Simulation summary

Q: What does LDA give for wurtzite InN ((101̄0) plane strained biaxially by -2.25%) (remark: without LO-TO splitting)?
A: The highest zone-center phonon is 595 cm⁻¹.
As measured, InN (F-43m) has a highest zone-centre phonon of 457 cm⁻¹ (film, Raman scattering).

Task: estimate the PBE result for tetragonal LaOCl ((001) plane strained biaxially by -3%).
Answer: lowest optical phonon at the zone centre (negative if imaginary) 112.9 cm⁻¹, mean electronic relative permittivity 4.280, long-wavelength refractive index (mean over directions) 2.069 and birefringence (extraordinary less ordinary index) -0.071

Task: estimate the PBEsol result for monoclinic Cr₃CoAs₄ (space group P2/m, monoclinic).
Answer: volume 14.8 Å³ per atom

Q: What does PBE give for monoclinic TaNb₂VO₁₀ (space group Pm, monoclinic)?
A: The hole mass (harmonic mean over directions) is 2.228 m_e.